| Formula | Space group | System | Theory | Result | experimental value |
|---|---|---|---|---|---|
| Se | P3121 | +1.5% biaxial strain in the (0001) plane, other dimensions held | hybrid DFT (HSE06) | calculated smallest direct gap 1.271 eV | unstrained Se (P3221): smallest direct gap 1.95 eV (at an unstated temperature) |
| Ga3ZrIr4 | Im-3m, No. 229 | - | DFT-PBE | density of states within about 0.2 eV of the Fermi level 0.643 states/eV per atom | - |
| AlGaN2 | R3m, No. 160 | - | rev-vdW-DF2 | volume 11 Å³/atom | - |
| Pb2SSe | R-3m, No. 166 | - | SevenNet-0 (machine-learned potential) | volume 29 Å³/atom | - |
| alpha-Ga2O3 | - | +1.2% strain applied along the [11-20] axis | PET-OMAD-S (machine-learned potential) | energy relative to the unstrained cell 1.189 meV/atom; uniaxial stress, positive in tension 3.274 GPa | - |
| cubic ZnS | - | - | GW (G0W0 from PBE) | calculated band gap 3.2 eV | band gap 3.8 eV (sphalerite, p-type) |
| PbSrPI | Pmm2, No. 25 | - | PBE+D3(BJ) | density 4.349 g/cm³; mean distance to the nearest neighbour 2.880 Å; lattice constant a 4.249 Å; lattice constant b 4.826 Å; lattice constant c 8.430 Å; mean distance from the P site to its 4 nearest neighbours 2.814 Å | - |
| Al3GaIn2N6 | P3m1, No. 156 | - | GW (G0W0 from PBE) | calculated band gap 3.0 eV | - |